Calculated properties

Calculations on In2Ga2Bi3F3 in R3 with PBE (remark: doubtful: it includes the strain energy of another functional's geometry) yield a formation energy from the elements of -0.9 eV atom⁻¹.

With r2SCAN, we obtain for CdHgTe2 in Pmc21 (+1.2% uniaxial strain along [100]) a maximum first-shell bond length around cadmium of 2.847 Å and an average transverse strain of -0.406 %.

With PBE, we obtain for GaNbC2 in P6_3mc (remark: doubtful: the gap is so narrow that the bands may be inverted) a me* of 0.34 m₀.

As measured, unstrained Al2O3 (R-3c) has a volume of 8.50 Å³/atom (diffraction). With PBEsol, we obtain for Al2O3 in R3m (-1.2% uniaxial strain along [0001]) a volume per atom of 9 Å³ per atom.

With PBE0@PBE, we obtain for GaAl2P3 in C222 a calculated minimum direct energy gap of 2.918 eV.

With PBEsol, we obtain for ordered Hf0.5Zr0.5GeO4 in P422 (+1.2% biaxial strain in the (001) plane) a unit-cell parameter a of 5.159 Å, a lattice parameter c of 4.658 Å, a ρ of 7.273 g/cm^3, an average distance from each atom to its closest neighbor of 1.864 Å, a minimum first-shell distance around Ge of 1.796 Å and a maximum first-shell bond length around germanium of 1.796 Å.

With PBEsol, we obtain for Mg5Zn2O7 in C2/m (+1.5% biaxial strain in the (100) plane) a me* of 0.28 m₀.

With PBEsol, we obtain for ordered Sn0.375Ge0.625 in Pm (at 0.5 GPa) a calculated energy gap of 0.0 eV.

Calculations on AlTaO4 in I4_1md with PBE0@PBE yield a calculated energy gap of 5.3 eV.

Calculations on IrPd3 in P-6m2 (at 6 GPa) with PET-OMat-S (machine-learned potential) yield a volume per atom of 15 Å³ per atom.

In the lab, unstrained LiLa4AuO8 (Cmmm) shows a volume of 14.80 Å³/atom (diffraction). With r2SCAN+D3(BJ), we obtain for LiLa4AuO8 in Cmmm (+4.5% uniaxial strain along [001]) a volume per atom of 15 Å³ per atom.

With PBEsol, we obtain for Pt3Ni3Sn2 in P-4m2 (-2.4% uniaxial strain along [110], other dimensions held) an average distance from each atom to its closest neighbor of 2.652 Å, a minimum first-shell distance around Ni of 2.652 Å and a maximum first-shell bond length around nickel of 2.755 Å.

Experimentally, unstrained Co0.75Mn0.25 (alloy, Fm-3m) has a saturation moment per atom of 0.5 μB (magnetisation). Calculations on MnCo3 in R-3m (-1.5% biaxial strain in the (0001) plane) with PBE yield a net magnetic moment μ of 2.0 Bohr magnetons per atom.

Experimentally, unstrained MgO (magnesia, Fm-3m) has a band gap of 7.8 eV. Calculations on B1 MgO (+1.2% biaxial strain in the (111) plane) with HSE06@PBE yield a calculated minimum direct energy gap of 5.966 eV.

With rVV10, we obtain for WZr2TiSi4 in Pm (on the lattice of HfZr2TiSi4) a density of states N(E) averaged over approximately EF ± 0.2 eV of 0.579 states/eV per atom.

As measured, unstrained ZrO2 (monoclinic, P21/c) has a highest zone-centre phonon of 753 cm⁻¹ (powder, Raman spectroscopy). With PBE, we obtain for rutile-type ZrO2 (+1.2% biaxial strain in the (001) plane) (remark: without LO-TO splitting) a maximum zone-center phonon frequency (no LO-TO splitting) of 732 cm⁻¹.

Experiment gives CdS (P63mc) a band gap of 2.4 eV (295 K). With HSE06, we obtain for NaCl-type CdS a calculated minimum direct energy gap of 3.021 eV.

With AM05, we obtain for HfWMo2N4 in C2/m (remark: doubtful: it includes the strain energy of another functional's geometry) a formation energy from the elements of -0.9 eV atom⁻¹.

Measurements on unstrained MoS2 (2H, P63/mmc) find a static permittivity of 6.28 (along c, infrared reflectivity). With PBE+D3(BJ), we obtain for rhombohedral MoS2 (-3% biaxial strain in the (0001) plane, other dimensions held) a static dielectric constant κ of 13.

As measured, Cu2HgI4 (I-42m) has a band gap of 1.96 eV (film, optical measurement). With LDA, we obtain for beta-Cu2HgI4 in I-42m (-2.4% biaxial strain in the (100) plane) a calculated energy gap of 0.7 eV.

Measurements on CoSi (FeSi type, P213) find a formation enthalpy of -24 kcal/mol. Calculations on CoSi in P6_3/mmc with MACE-MPA-0 (machine-learned potential) yield a formation energy from the elements of -0.4 eV atom⁻¹.

With rev-vdW-DF2, we obtain for alpha-SnSe in Pnma (remark: without LO-TO splitting) a maximum zone-center phonon frequency (no LO-TO splitting) of 179 cm⁻¹.

With optB88-vdW, we obtain for ZrHfO4 in I-4m2 (+3% biaxial strain in the (001) plane) a me* of 0.62 m₀.

With PBE, we obtain for orthorhombic tridymite (SiO2) in C222_1 (-1% biaxial strain in the (001) plane) (remark: doubtful) a direction-averaged hole mass mh (harmonic mean) of 2.410 m₀.

Calculations on ordered GeZr0.5Ti0.5O4 in P2 with rigid-ion Morse (force field) yield a volume per atom of 12 Å³ per atom.

Calculations on Sr2HfTiO6 in P4/mmm (-1% uniaxial strain along [100]) with r2SCAN yield a direction-averaged hole mass mh (harmonic mean) of 1.242 m₀, an E_strained − E_unstrained of 1.200 meV atom⁻¹ and a uniaxial stress (+ tensile, − compressive) of -2.795 GPa.

With rev-vdW-DF2, we obtain for SnCSi2Te8 in P3m1 a volume per atom of 57 Å³ per atom.

With PBEsol, we obtain for ordered Zr0.5Ti0.5Se2 in P-4m2 (at 1 GPa) (remark: doubtful) a density of states N(E) averaged over approximately EF ± 0.2 eV of 0.135 states/eV per atom.

Calculations on TiHf3C3N in R3m (-1% biaxial strain in the (0001) plane) with SevenNet-0 (machine-learned potential) yield a volume per atom of 12 Å³ per atom.

Calculations on AgPd in P3m1 (+1.2% biaxial strain in the (11-20) plane) with PET-OMat-S (machine-learned potential) yield an E_strained − E_unstrained of 2.701 meV atom⁻¹ and an avg. in-plane stress (+ = tension) of 2.191 GPa.

Calculations on LuScSi2O7 in C2/c (C2 order with 33% unlike pairs) with SevenNet-0 (machine-learned potential) yield a Debye temperature ΘD from the average sound velocity of 530.5 K.

When Fe (Im-3m) is measured, the bulk modulus is 170 GPa (isothermal). Calculations on bcc Fe in Im-3m with PBE yield an incompressibility of 187 GPa.